DFT results

Q: What does r²SCAN give for a neutral Be-site vacancy (VBe) in Be1 C1 N2 (P-1) (Be-rich)?
A: The E_f is 2.6 eV.

Q: What does r²SCAN give for the (01-15) surface of CoMnScSbO6 (R3) (remark: may be polar)?
A: The specific surface energy is 1.1 J/m^2.

Task: estimate the a hybrid's calculation of manganese's light (HSE06 ΔSCF on r2SCAN+U's structure, scaled to measurement) result for Ag2 Mg1 P2 S6 (C2/c).
Answer: emission energy Eem of Mn²⁺ 1.37 eV

Task: estimate the r²SCAN result for Ni3HgIn2 (P6/mmm).
Answer: B0 114 GPa

Q: What does r²SCAN give for C8 Pb2 Zr9 (P-3m1)?
A: The ρ is 7.65 g/cm³, the decomposition energy ΔEd (compound minus competing phases) is 33 meV atom⁻¹, the crystal binding energy relative to isolated atoms is 7.08 eV atom⁻¹ and the DOS at EF is 0.31 per eV per atom.

Q: What does r²SCAN give for Ba2Al5As5 (P3m1)?
A: The elastic shear modulus is 39 GPa and the E-modulus is 96 GPa.

Task: estimate the r2SCAN+U+rVV10 result for H13 Mn3 O17 P7 (P1).
Answer: enthalpy of formation -1.5 eV atom⁻¹

Task: estimate the r²SCAN result for F1 Li1 Mg1 O1 (Pnma).
Answer: net spin moment 0.0 Bohr magnetons per atom

Q: What does HSE06 give for Li12 Mg1 Na3 O48 Si1 V15 (P1)?
A: The calculated band-gap energy is 4.2 eV.

Q: What does r2SCAN+rVV10 give for Cs2 Ge15 Ni33 (P-3m1)?
A: The volume is 15 Å³/atom.

Q: What does HSEsol give for BaLuHO2 (Imma)?
A: The calculated band-gap energy is 4.0 eV.

Task: estimate the r²SCAN result for La2EuO2 (I4/mmm).
Answer: ρ 4.98 g/cm³, crystal binding energy relative to isolated atoms 5.57 eV atom⁻¹ and DOS at EF 0.507 per eV per atom

Task: estimate the r2SCANh result for Cd3 Cs2 S5 (C2).
Answer: net spin moment 0.0 Bohr magnetons per atom

Q: What does r2SCAN+rVV10 give for CsZr12Si12Te7Se5I (Amm2)?
A: The ρ is 5.84 g/cm³, the decomposition energy ΔEd (compound minus competing phases) is 10 meV atom⁻¹, the crystal binding energy relative to isolated atoms is 5.36 eV atom⁻¹ and the DOS at EF is 0.15 per eV per atom.

Q: What does r2SCAN+U give for Al4Mo2O9 (P-3c1)?
A: The B0 is 234 GPa.

Task: estimate the r²SCAN result for LiBTeO5 (P-1).
Answer: calculated band-gap energy 3.0 eV

Task: estimate the r2SCAN+rVV10 result for Ag1 Ga5 Se8 (P1).
Answer: enthalpy of formation -0.6 eV atom⁻¹

Q: What does HSE06+D3 give for MoTe2 (R3m)?
A: The calculated smallest direct gap is 1.66 eV, the calculated electronic band gap Eg with SOC included is 0.88 eV, the ρ is 8.43 g/cm³ and the decomposition energy ΔEd (compound minus competing phases) is 8 meV atom⁻¹.
Measurements on MoTe2 (2H, P63/mmc) find a band gap of 0.88 eV (300 K, infrared measurement at ambient conditions). Measurements on MoTe2 (P63/mmc) find a density of 7.7 g/cm³. Measurements on MoTe2 (P63/mmc) find a smallest direct gap of 1.03 eV (room-temperature photoluminescence).

Task: estimate the r2SCAN with spin-orbit coupling result for Nb3 O22 S4 V1 (P1).
Answer: r2SCAN spin splitting at the valence band maximum 4 meV, Rashba spin-orbit coupling strength at the top of the valence band in r2SCAN 0.05 eV Å, CBM spin splitting (r2SCAN) 0.000 meV, r²SCAN conduction-band-edge Rashba constant 0.02 eV Å and valence-band-edge valley splitting calculated with r²SCAN 0.000 meV

Q: What does r2SCAN+rVV10 give for a neutral Sn vacancy in SnTe (Pnma)?
A: The change in net spin moment caused by a single vacancy is 0.00 μ_B.

Task: estimate the r²SCAN result for Ce2 N3 Zr1 (P-3m1).
Answer: enthalpy of formation -1.8 eV atom⁻¹

Q: What does HSE06 give for ScInSe2 (R-3m)?
A: The calculated smallest direct gap is 1.45 eV and the calculated electronic band gap Eg with SOC included is 0.45 eV.

Q: What does r²SCAN give for Al3 Ir1 Re1 (P4/mmm)?
A: The volume is 14 Å³/atom.

Task: estimate the HSE06 result for Gd1 Hf1 O4 Rb1 (P-421m).
Answer: calculated band-gap energy 5.1 eV

Task: estimate the r2SCAN+rVV10 result for Fe2 Se1 Te1 Ti2 (P-4m2).
Answer: ρ 7.42 g/cm³, decomposition energy ΔEd (compound minus competing phases) 280 meV atom⁻¹ and crystal binding energy relative to isolated atoms 4.58 eV atom⁻¹

Task: estimate the r²SCAN result for Hf5N4Te3 (P-6m2).
Answer: enthalpy of formation -1.5 eV atom⁻¹

Task: estimate the r²SCAN result for Nb3N5 (Cmcm).
Answer: ρ 5.63 g/cm³, decomposition energy ΔEd (compound minus competing phases) -11 meV atom⁻¹ and crystal binding energy relative to isolated atoms 6.47 eV atom⁻¹

Q: What does r2SCAN+rVV10 give for the (100) face of Ba1 S4 W1 (I41/acd)?
A: The specific surface energy is 0.3 J/m^2.

Task: estimate the r2SCAN+rVV10 result for Hg1 Se14 Sn7 (R-3).
Answer: ρ 6.02 g/cm³, crystal binding energy relative to isolated atoms 3.27 eV atom⁻¹ and DOS at EF 0.038 per eV per atom

Task: estimate the r2SCAN+rVV10 result for Au2 Sr3 Zn3 (Cmcm).
Answer: enthalpy of formation -0.5 eV atom⁻¹

Q: What does band alignment in G0W0 (on r2SCAN's bands) give for the (010) face of Ga1 Ge4 In1 N8 Na2 (P1)?
A: The ionization energy (G0W0) is 6.18 eV, the G0W0 electron affinity is 3.08 eV, the conduction-band margin for H₂ generation at pH 7 from one-shot GW is 0.95 eV, the G0W0 driving force for oxygen evolution at pH 7 is 0.93 eV and the limiting driving force for water splitting at pH 7 on the most stable surface (G0W0) is 0.93 eV.

Q: What does r2SCANh give for Ge2 K1 N3 (Cmc21)?
A: The calculated smallest direct gap is 3.16 eV, the calculated electronic band gap Eg with SOC included is 3.16 eV, the ρ is 4.84 g/cm³ and the decomposition energy ΔEd (compound minus competing phases) is -74 meV atom⁻¹.